TaTiBa₂O₆ [P4/mmm], -3% biaxial strain parallel to (110) | PBE | density of states within about 0.2 eV of the Fermi level 0.213 states/eV per atom | energy relative to the unstrained cell 27.77 meV/atom | mean in-plane stress, positive in tension -11.57 GPa
Na2Cd3S4 [P-43m] | PBEsol (remark: without LO-TO splitting) | top optical phonon 332 cm⁻¹
copper gallium selenide (CuGaSe₂) [P4/mmm], -3% [001] uniaxial strain | PET-MAD-S 1.6 (machine-learned potential) | volume 18.0 Å³ per atom [lab value: unstrained CuGaSe2 (I-42d): volume = 21.76 Å³/atom (293 K, diffraction)]
IrNi3GeSi3 [Pm] | PET-OMat-S (machine-learned potential) | shear modulus (Hill average) 69.13 GPa | Young's modulus (Hill average) 182.3 GPa | Poisson's ratio (Hill average) 0.318 | longitudinal speed of sound in a polycrystal 5.604 km/s | transverse speed of sound in a polycrystal 2.892 km/s | elastic Debye temperature 408.0 K
manganese silicon nitride (MnSiN₂) [Cm], -4.5% [001] uniaxial strain | PBEsol | lattice constant a 4.984 Å | lattice constant b 2.859 Å | lattice constant c 5.183 Å | density 4.993 g/cm³ | mean distance to the nearest neighbour 1.757 Å | shortest distance from Si to its first shell of neighbours 1.683 Å [lab value: unstrained MnSiN2 (β-NaFeO2 type, Pna21): density = 4.22 g/cm³ (directly measured, not X-ray)]
TaK₂PO₆ [Fm3̄m] | PBEsol | density 6.109 g/cm³ | mean distance to the nearest neighbour 1.950 Å | lattice constant a 7.488 Å | mean distance from the P site to its 6 nearest neighbours 1.742 Å
RuLaBa₂O₆ [R3̄] | PBEsol | net moment 0.30 μB per atom
Al₃CuCo₂ [C2/m], -1.2% biaxial strain parallel to (001) | PBE | longest distance from Al to its first shell of neighbours 2.730 Å | strain normal to the (001) plane 0.854 %
Nb2W5 [C2/m] | r2SCAN | calculated band gap 0.00 eV
AuPt₂ [P3̄m1] | PBEsol | volume 15.6 Å³ per atom
indium(III) sulfide (In₂S₃) [R3̄m], -1% [11̄00] uniaxial strain | LDA | calculated smallest direct gap 0.721 eV [lab value: unstrained In2S3 (β, I41/amd): smallest direct gap = 2.03 eV (300 K, optical)]
AlIn₂P₂As [P3m1] | HSE06@PBE | calculated smallest direct gap 1.330 eV
gaspéite (nickel(II) carbonate) | PBEsol (remark: not the ground state) | volume 8.7 Å³ per atom [lab value: volume = 9.05 Å³/atom (diffraction)]
NiPtIr₂Si₄ [Amm2], -2.4% biaxial strain parallel to (010) | PET-OMat-S (machine-learned potential) | volume 13.5 Å³ per atom
ordered Ta₀.₅Nb₀.₅As₀.₅P₀.₅ [Imm2] | optB86b-vdW | density of states within about 0.2 eV of the Fermi level 0.174 states/eV per atom | mean Fermi velocity 3.205 10⁵ m/s
ordered LiGaSi₀.₅Ge₁.₅O₆ [P1], same cell size and shape as Li₂Al₂SiGe₃O₁₂ | PBE | mean distance to the nearest neighbour 1.764 Å | mean distance from the Ga site to its 6 nearest neighbours 1.999 Å
cadmium(II) oxide (CdO), sheet, in-plane ε_xx = ε_yy = +1.2% | rSCAN | ionization potential 4.39 eV
ordered Mg₀.₅Zn₀.₅S₀.₅Se₀.₅ [Pmm2], +2% [001] uniaxial strain | PBE | hole mass (harmonic mean over directions) 0.441 m_e | energy relative to the unstrained cell 1.115 meV/atom | uniaxial stress, positive in tension 0.845 GPa
α-titanium, -2.4% biaxial strain parallel to (0001) | r2SCAN | volume 16.8 Å³ per atom [lab value: unstrained Ti (P63/mmc): volume = 17.66 Å³/atom (diffraction)]
AlGaNP [Cm] | SCAN (remark: doubtful: it includes the strain energy of another functional's geometry) | energy of formation -0.66 eV per atom
TiMoCoAl [F-43m] | PET-OMat-S (machine-learned potential) | volume 14.3 Å³ per atom
CuCaSe₂ [P4/mmm] | MACE-MPA-0 (machine-learned potential) | volume 23.4 Å³ per atom
ordered Si₀.₁₂₅Ge₀.₈₇₅ [Amm2], +1% [010] uniaxial strain | r2SCAN | volume 22.7 Å³ per atom
PtNbSe₄ [C2/m] | vdW-DF2 | volume 26.0 Å³ per atom
In₂NAs [R3m], -1% biaxial strain parallel to (0001) | PBE | lowest optical phonon at the zone centre (negative if imaginary) 52.83 cm⁻¹
FeMnPtNi [P2/m] | SevenNet-0 (machine-learned potential) (remark: not the ground state) | volume 12.1 Å³ per atom
W₆BaO₁₈ [P6mm], -1.5% biaxial strain parallel to (0001) | PBEsol | lattice constant a 7.305 Å | lattice constant c 7.635 Å | density 7.193 g/cm³ | mean distance to the nearest neighbour 1.933 Å | shortest distance from O to its first shell of neighbours 1.883 Å | longest distance from O to its first shell of neighbours 1.924 Å
Fe₂BiTiO₆ [R3], uniaxially strained by -2.4% along [0001], zero transverse strain | MACE-MPA-0 (machine-learned potential) | energy relative to the unstrained cell 3.551 meV/atom | uniaxial stress, positive in tension -3.974 GPa
NbW₃GeSi₇ [I4mm] | PBE | volume 14.2 Å³ per atom
Ga6P4SbAs [Cm] | r2SCAN | volume 21.9 Å³ per atom
silicon dioxide (SiO₂) [I4₁/amd] | PBE | volume 8.8 Å³ per atom [lab value: SiO2 (P3121): volume = 12.56 Å³/atom (diffraction)]
NiPdPt₂Fe₂ [Cm], +1.2% [100] uniaxial strain | PET-OMat-S (machine-learned potential) | volume 13.1 Å³ per atom